DFT results

Q: What does PET-MAD-S 1.6 (machine-learned potential) give for Nb5Ge3 (I4/mcm) (+0.5% biaxial strain in the (100) plane)?
A: The volume is 17.0 Å³ per atom.

Task: estimate the PET-OMAD-S (machine-learned potential) result for InBiSe2 (R3m) (R3m order with 40% unlike pairs).
Answer: volume 27.9 Å³ per atom

Q: What does DFT (PBEsol) give for Ba2Sc2O5 (P21/c)?
A: The onset of strong absorption (10 per μm) is 4.922 eV, the reflectance at 589 nm is 10.25 %, the refractive index at 589 nm is 1.942, the extinction coefficient at 589 nm is 0.000, the refractive index at 193 nm is 2.195 and the extinction coefficient at 193 nm is 1.206.

Task: estimate the DFT (PBEsol) result for NbCu3 (I4/mmm) (lattice parameters set to NbPd3 values).
Answer: density of states within about 0.2 eV of the Fermi level 0.944 states/eV per atom and mean Fermi velocity 2.689 10⁵ m/s

Q: What does SCC-DFTB+LJ (tight binding) give for C22H12S2 (P21)?
A: The hole mass (harmonic mean over directions) is 4.790 m_e.

Q: What does AM05 give for Pb3SnZn2Te6 (P3m1)?
A: The density of states within about 0.4 eV of the Fermi level is 0.174 states/eV per atom.

Task: estimate the MACE-MPA-0 (machine-learned potential) result for Pb2Zn2SSe3 (Cm).
Answer: volume 24.5 Å³ per atom

Q: What does DFT-LDA give for FeIr3 (Pm-3m) (+1.6% strain applied along the [001] axis)?
A: The density of states within about 0.4 eV of the Fermi level is 1.113 states/eV per atom and the largest spin moment on one atom is 2.170 μB.

Task: estimate the MACE-MPA-0+D3(BJ) (machine-learned potential) result for AlScGe2O7 (C2).
Answer: energy of formation -2.60 eV per atom

Q: What does PET-OMat-S (machine-learned potential) give for FeNiSe4 (P21/c)?
A: The energy of formation is -0.28 eV per atom.

Q: What does DFT (PBEsol) give for IrCo2AgAl4 (C2/m) (atomic ordering with C2/m symmetry)?
A: The volume is 12.9 Å³ per atom.

Q: What does DFT (PBEsol) give for PdFe4Co4Ni (P4mm)?
A: The density of states within about 0.2 eV of the Fermi level is 0.666 states/eV per atom and the largest spin moment on one atom is 2.736 μB.

Q: What does SevenNet-0 (machine-learned potential) give for LaSn2TaO6 (R-3)?
A: The volume is 15.9 Å³ per atom.

Q: What does DFT (PBEsol) give for LiHg2AlSe4 (I-4) (remark: without LO-TO splitting)?
A: The top optical phonon is 369 cm⁻¹.

Task: estimate the r2SCAN+D3(BJ) result for NOFCl2 (P21/c) (remark: doubtful).
Answer: hole mass (harmonic mean over directions) 3.518 m_e

Task: estimate the r2SCAN+D3(BJ) result for NbPt2S4Te2 (C2/m) (lattice parameters set to VPt2S4Te2 values).
Answer: density of states within about 0.2 eV of the Fermi level 0.492 states/eV per atom

Task: estimate the DFT (r2SCAN) result for Si3Ge7 (I-4m2) (uniaxially strained by +2.4% along [100], zero transverse strain).
Answer: energy relative to the unstrained cell 6.025 meV/atom and uniaxial stress, positive in tension 3.819 GPa

Task: estimate the DFT (r2SCAN) result for Sc2Ni9Ga (P4/mmm) (-1.2% (001) biaxial strain).
Answer: calculated band gap 0.00 eV

Q: What does HSE06+D3(BJ) give for TaWSSe3 (P-3m1) (pressure: 2 GPa)?
A: The volume is 18.6 Å³ per atom.

Task: estimate the SCAN+rVV10 result for TiFeGe (P63/mmc) (remark: doubtful: it includes the strain energy of another functional's geometry).
Answer: energy of formation -0.41 eV per atom

Q: What does HSE06+BSE give for A-La2O3 (+3.6% [0001]/[1-100] shear strain) (remark: doubtful)?
A: The binding energy of the lowest direct exciton is 0.477 eV and the refractive index at 589 nm with excitons is 2.201.
In experiments on unstrained La2O3 (P-3m1), the refractive index is 2.03 (at 589 nm, only one index listed).

Task: estimate the DFT (r2SCAN) result for Ti3VO8 (Immm).
Answer: calculated band gap 0.28 eV

Q: What does DFT (PBEsol) give for LaPdSn2 (P4/nmm)?
A: The energy of formation is -0.71 eV per atom.

Task: estimate the MACE-MPA-0 (machine-learned potential) result for CGe8Si3 (P3m1).
Answer: shear modulus (Hill average) 40.21 GPa, Young's modulus (Hill average) 102.4 GPa, elastic constant C11 128.4 GPa, elastic constant C12 52.10 GPa, elastic constant C13 39.67 GPa and elastic constant C33 159.9 GPa

Task: estimate the PBE0 result for SeO2 (P42/mbc) (-3.6% strain applied along the [100] axis).
Answer: onset of strong absorption (10 per μm) 6.144 eV, reflectance at 589 nm 10.48 %, refractive index at 589 nm 1.958, extinction coefficient at 589 nm 0.000, refractive index at 193 nm 2.907 and extinction coefficient at 193 nm 0.432
Measurements on unstrained SeO2 (P42/mbc) find a refractive index of 1.76 (at 589 nm).

Task: estimate the PET-MAD-S 1.6+D3(BJ) (machine-learned potential) result for BeHg3S2Se2 (R3m) (remark: without LO-TO splitting).
Answer: top optical phonon 619 cm⁻¹

Task: estimate the PBEsol+DMFT result for LuCr4C4 (I4/m).
Answer: largest lasting moment of a d shell in the paramagnet 0.282 μB, largest instantaneous moment of a d shell 1.866 μB and mass enhancement of the quasiparticles 1.277

Q: What does SCAN give for AlPO4 (Cmcm) (remark: doubtful: it includes the strain energy of another functional's geometry)?
A: The energy of formation is -2.91 eV per atom.
In the lab, AlPO4 (phase not stated) shows a formation enthalpy of -2.9949 eV/atom (single crystal, 298 K).

Q: What does r2SCAN+SOC give for Li2HfF6 (P-31m) (pressure: 3 GPa)?
A: The volume is 10.4 Å³ per atom.
Measurements on Li2HfF6 (P-31m) at ambient pressure find a volume of 11.06 Å³/atom (293 K, diffraction).

Task: estimate the DFT (r2SCAN) result for Rb4MoS4 (P-43m).
Answer: energy of formation -1.09 eV per atom

Q: What does DFT-LDA give for UTi2 (Fd-3m)?
A: The volume is 17.1 Å³ per atom.

Q: What does LAK give for BAl3As2P2 (Pm)?
A: The calculated band gap is 1.35 eV.